Within PBE, the (111) face of L12 NbRu₃ (Pm3̄m, no. 221) (4.5 Å film) is found to have an electron work function of 4.68 eV.
Within MACE-MPA-0 (machine-learned potential), W2Ag (Fmmm) is found to have a G_VRH of 41.03 GPa, a Hill Young's modulus EH of 113.1 GPa, a Poisson's ratio νH in the Hill approximation of 0.378, a polycrystalline longitudinal elastic wave velocity vl of 3.616 km/s, a transverse wave speed cT in a polycrystalline solid of 1.600 km/s and a Debye characteristic temperature from elastic data of 211.5 K.
zinc telluride (ZnTe) (F4̄3m, no. 216) was studied in PBEsol, where its average volume per atom equals 27.9 Å^3/atom. In the lab, it shows a volume of 28.08 Å³/atom (diffraction).
Within RPBE, ScVC2 (R-3m) (remark: doubtful: it includes the strain energy of another functional's geometry) is found to have a formation energy from the elements of -0.47 eV per atom.
N replacing O (site 2 of 4) in NiO₈ICl (R3, no. 146) (1 in 24) was studied in r2SCAN+rVV10, where its computed widest DOS gap near the Fermi level EF equals 1.198 eV and its computed energy separation between the highest filled and lowest empty states equals 1.198 eV.
CdSnHg2TeS3 (I4/mmm) was studied in PBEsol (remark: doubtful: the cell and its end members may not have kept one structure), where its mixing enthalpy with respect to P4/mmm CdSnHg₂Te₄ and P4/mmm CdSnHg₂S₄ equals 24.20 meV atom⁻¹.
The (11-20) surface of Al2PAs (R3m) (7.9 Å film) was studied in PBEsol, where its E_vac − E_CBM equals 4.41 eV.
O replacing N (next to 4 Nb and 2 Ta) in Ta₂NbN₃ (Amm2, no. 38) (1 in 15) was studied in PBEsol, where its substitutional energy equals -0.68 eV.
The (010) surface of TaWSi4 (Cmmm) (16.0 Å film) was studied in optB86b-vdW, where its electron work function equals 4.45 eV.
Within PET-OMat-S (machine-learned potential), TiNbRu₂ (P4/mmm, no. 123) is found to have an average volume per atom of 15.3 Å^3/atom.
Within PBE, Li₂ZnVO₄ (P6̄m2, no. 187) is found to have a unit-cell parameter a of 3.392 Å and a unit-cell parameter c of 8.330 Å.
Within PET-OMat-S+D3(BJ) (machine-learned potential), Sc5AlN6 (P2/m) is found to have an average volume per atom of 10.8 Å^3/atom.
Within PBEsol, the (101̄0) face of ordered Cs₀.₅Rb₀.₅Cl (P3̄m1, no. 164) (16.0 Å film) is found to have a surface energy γ of 0.16 J/m².
The (112̄0) face of SrCdF₄ (R3̄m, no. 166) (4.0 Å film) was studied in PBEsol, where its surface energy γ equals 0.42 J/m².
Within PBEsol, Te replacing S in a sheet of B₆C₃SeS₂ (1 in 6) (remark: doubtful) is found to have an ionisation energy of 4.51 eV.
Within PBEsol, the (112̄0) face of ordered ZnS₀.₅Te₀.₅ (P3m1, no. 156) (8.1 Å film) is found to have an E_vac − E_CBM of 3.52 eV.
A neutral Ga-on-Sc antisite defect in Sc₂Ga₂SiO₈ (C2/m, no. 12) (39-atom cell) was studied in HSE06, where its computed widest DOS gap near the Fermi level EF equals 5.089 eV and its computed energy separation between the highest filled and lowest empty states equals 5.089 eV.
Within r2SCAN, a neutral Y-on-Ga antisite defect in YScGaN₃ (P3m1, no. 156) (24-atom cell) is found to have a computed widest DOS gap near the Fermi level EF of 0.819 eV and a computed energy separation between the highest filled and lowest empty states of 0.819 eV.
Within PBEsol, the (100) face of YFe₂Si₂ (I4/mmm, no. 139) (5.9 Å film) (remark: doubtful) is found to have a surface energy γ of 2.63 J/m².
Within PBEsol, a neutral In-on-Zn antisite defect in defect chalcopyrite zinc indium selenide (35-atom cell) is found to have an average nearest-neighbor outward relaxation at the defect site of 0.165 Å and a maximum host-atom displacement of 0.166 Å.
Within LDA+SOC, the (100) surface of LaRhGe3 (I4mm) (6.6 Å film) (remark: doubtful: it includes the strain energy of another functional's geometry) is found to have a surface energy γ of 1.24 J/m².
Within LDA, Bi replacing Te (next to 1 Cd and 3 Hg) in HgCd₂STe₂ (P3m1, no. 156) (1 in 8) (remark: doubtful) is found to have a total spin moment ms of the cell of 0.002 Bohr magnetons and a max. atomic spin moment ms of 0.000 Bohr magnetons.
Within PET-OMat-S+D3(BJ) (machine-learned potential), a neutral Al-on-Ga antisite defect in GaAlO₃ (R3c, no. 161) (40-atom cell, from the pure elements) is found to have an E_f of -2.95 eV.
The (112̄0) face of aluminum monoxycarbide (Al₂CO) (P6̄m2, no. 187) (6.9 Å film) was studied in LDA, where its E_vac − E_CBM equals 3.14 eV.